Simulation summary

ZnGaAsS [R3m], +2.25% biaxial strain in the (0001) plane / DFT (LDA) / calculated smallest direct gap 0.860 eV
Ta2V4C3N3 [P3m1] / DFT (r2SCAN) / density of states within about 0.4 eV of the Fermi level 0.513 states/eV per atom
LuGaAl2O6 [R3m] / AM05 / calculated band gap 2.88 eV
Ti2ZnNi3Al2 [P-4m2] / r2SCAN-L / density of states within about 0.2 eV of the Fermi level 0.565 states/eV per atom
Cu3Ti-type Cu3Sn, -0.8% biaxial strain in the (001) plane / SevenNet-l3i5 (machine-learned potential) / energy relative to the unstrained cell 0.557 meV/atom / mean in-plane stress, positive in tension -0.773 GPa
CdAlAsTe [R3m] / DFT (PBEsol) / elastic Debye temperature 235.2 K
CuAgZnGeS4 [I-4] / DFT (LDA) (remark: doubtful: it includes the strain energy of another functional's geometry) / formation energy -0.48 eV per atom
MgZn3Se2Te2 [P3m1], -1.2% biaxial strain in the (0001) plane / GW (G0W0 from r2SCAN) / calculated band gap 2.01 eV
Sr3S2Se [P-3m1] / MS-B86bl / calculated band gap 2.82 eV
RbMgSb [P4/nmm] / WC / mean electron effective mass 0.18 electron masses
CdIn2S4 [I-42m] / PET-MAD-S 1.6 (machine-learned potential) / volume 26.0 Å³ per atom [measured: CdIn2S4 (Fd-3m): volume = 22.48 Å³/atom (diffraction)]
La2AuGe [Fm-3m] / AM05 / formation energy -0.71 eV per atom